First-principles data

## K$_2$TiTeO$_6$ [R3, No. 146]
r2SCAN results
volume: 15 Å³/atom

## Yb$_2$Ru$_3$RhSi$_4$ [P$\bar{4}$m2, No. 115]
r2SCAN results
states at the Fermi level: 1.12 per eV per atom

## SrMgFe(PO$_4$)$_2$ [P$\bar{1}$, No. 2]
r²SCAN+U results
electron density of states mass: 18 m_e
effective density of conduction states at 300 K: 2e+21 per cm³
distance to the next conduction band of its spin: 0.00 eV
hole density of states mass: 23 m_e
effective density of valence states at 300 K: 2.7e+21 per cm³
distance to the next valence band of its spin: 0.31 eV

## CaYIO$_6$ [P$\bar{3}$1c, No. 163]
r²SCAN shifted to the HSE06 gap results
refractive index at 589 nm (across c): 1.86
refractive index at 589 nm (along c): 1.78

## LiBaBiCl6 [P312]
r²SCAN+rVV10 results
volume: 29 Å³/atom

## Cs2LiTi3F12 [R-3m]
r²SCAN + spin-orbit coupling results
spin magnetisation: 0.12 T

## HgN$_2$I$_2$ [C2/m, No. 12]
r²SCAN+rVV10 results
mean Bader charge (Hg): 0.54 e
mean Bader charge (N): -0.01 e
mean Bader charge (I): -0.25 e

## CaCu$_4$Ag [F$\bar{4}$3m, No. 216]
r2SCAN results
volume: 15 Å³/atom

## Ba5Ag3 [I4/mcm]
r2SCAN results
magnetisation: 0.012 T
spin polarisation at Fermi level: 10 %

## Pt5Cu6 [P1]
r2SCAN results
nearest neighbours (Pt–Cu): 2.58 Å
nearest neighbours (Cu–Cu): 2.63 Å
nearest neighbours (Pt–Pt): 2.63 Å

## Cu$_2$Ni$_3$Se$_8$ [C2/m, No. 12]
r2SCAN results
states at the Fermi level per eV per atom of its element (Cu 3d): 0.23
states at the Fermi level per eV per atom of its element (Ni 3d): 0.45
states at the Fermi level per eV per atom of its element (Se 4p): 0.39

## La$_5$MgAl$_4$ [P4/mmm, No. 123]
r2SCAN results
mean Bader basin volume (La): 26.6 Å³
mean Bader basin volume (Mg): 28.6 Å³
mean Bader basin volume (Al): 30.9 Å³

## Ca$_2$MnNi$_3$As$_4$ [P$\bar{4}$m2, No. 115]
r2SCAN results
shear modulus: 42.8 GPa
Young's modulus: 112 GPa
Poisson ratio: 0.31
density: 6.02 g/cm³
hydrostatic bulk modulus: 96.2 GPa
universal anisotropy index: 0.15

## Ba2Pd2Sn [Fdd2]
HSE06 results
calculated band gap: 0.0 eV

## PdGeSbO6 [C2/c]
r2SCAN results
quadrupole coupling size (Sb): 126 MHz
highest NQR line (Sb): 34.0 MHz

## CuO [P4$_2$/mmc, No. 131]
r2SCAN results
shear modulus: 29.5 GPa
Young's modulus: 83.5 GPa
Poisson ratio: 0.42
density: 6.14 g/cm³
hydrostatic bulk modulus: 159 GPa
universal anisotropy index: 15
experimental value: CuO (C2/c): shear modulus = 47 GPa (polycrystal, measured elastic data extrapolated to full density), Young's modulus = 125 GPa (polycrystal, measured elastic data extrapolated to full density), Poisson's ratio = 0.31 (polycrystal, measured elastic data extrapolated to full density), density = 6.515 g/cm³ (single crystal, X-ray density, X-ray diffraction)